First-principles data

rSCAN run on MoSeTe, atomically thin sheet, +0.75% uniaxial strain in its plane, at right angles to a shortest lattice vector (remark: doubtful) finished: directionally averaged hole effective mass (harmonic mean) = 0.743 m_e
PBE run on orthorhombic nickel germanide, -0.75% biaxial strain in the (001) plane finished: unit-cell parameter a = 5.358 Å, lattice parameter b = 3.458 Å, c-axis lattice parameter = 5.892 Å, density = 7.990 g/cm^3, mean NN distance = 2.350 Å, minimum first-shell coordination distance d_min of Ni = 2.350 Å [measured: NiGe (Pnma): a = 5.381, b = 3.428, c = 5.811 Å (on the paper's own axes)]
RPBE run on PtPd3Ge4 [Pm], on the lattice of PtNi3Ge4 finished: mean density of states in a window of roughly ±0.2 eV centred on EF = 0.234 states/eV per atom
PBEsol run on monoclinic Cd₃ZnSSe₃ [#8] finished: unit-cell parameter a = 15.51 Å, lattice parameter b = 4.151 Å, c-axis lattice parameter = 7.238 Å, density = 5.404 g/cm^3, mean NN distance = 2.508 Å, β (conventional cell) = 117.7 degrees
GFN1-xTB (tight binding) run on trigonal GeSi₃C₃Sn [#156], at 1.5 GPa finished: mean density of states in a window of roughly ±0.2 eV centred on EF = 0.371 states/eV per atom
r2SCAN run on cubic MgScAgTl [#216] (remark: without LO-TO splitting) finished: top zone-centre optical mode = 212 cm^-1
EAM (force field) run on rhombohedral PtAgCu₂ [#166] (remark: without LO-TO splitting) finished: top zone-centre optical mode = 238 cm^-1
LDA run on tetragonal Ni₂TlS₂ [#139] finished: average volume per atom = 16.8 Å3/atom [measured: volume 18.36 Å³/atom (diffraction)]
PBEsol run on KLiH2S2 [P-4m2] (remark: doubtful) finished: directionally averaged hole effective mass (harmonic mean) = 1.126 m_e
r2SCAN run on tetragonal Pb₂ZrHfO₆ [#99] (remark: doubtful: it includes the strain energy of another functional's geometry) finished: formation energy = -2.83 eV/atom
PBEsol run on tetragonal Co₃Pt₂Cu₃ [#99], -3% biaxial strain in the (001) plane, other dimensions held finished: mean density of states in a window of roughly ±0.2 eV centred on EF = 0.843 states/eV per atom, spin polarisation of the electronic states near the Fermi level = -49.65 %, max. atomic spin moment ms = 1.627 Bohr magnetons, energy relative to the unstrained structure = 33.73 meV/atom, average in-plane stress (tensile positive) = -16.12 GPa
SevenNet-0+D3(BJ) (machine-learned potential) run on rhombohedral ordered In₀.₅Al₀.₅Sb [#160], -3% uniaxial strain along [0001], other dimensions held finished: lowest zone-centre optic mode frequency (negative when imaginary) = 44.23 cm^-1
LDA run on W4S5Se3 [P3m1], -2% biaxial strain in the (0001) plane finished: directionally averaged hole effective mass (harmonic mean) = 1.015 m_e
LDA run on monoclinic MoReS₃Se [#6] (remark: doubtful: it includes the strain energy of another functional's geometry) finished: formation energy = -0.71 eV/atom
PBE+D3(BJ) run on orthorhombic InAlPAs [#25] (remark: doubtful: it includes the strain energy of another functional's geometry) finished: formation energy = -0.32 eV/atom
HSE06+D3(BJ)-ATM run on Ba3In2O5F2 [I4/mmm] finished: calculated minimum vertical band gap = 4.427 eV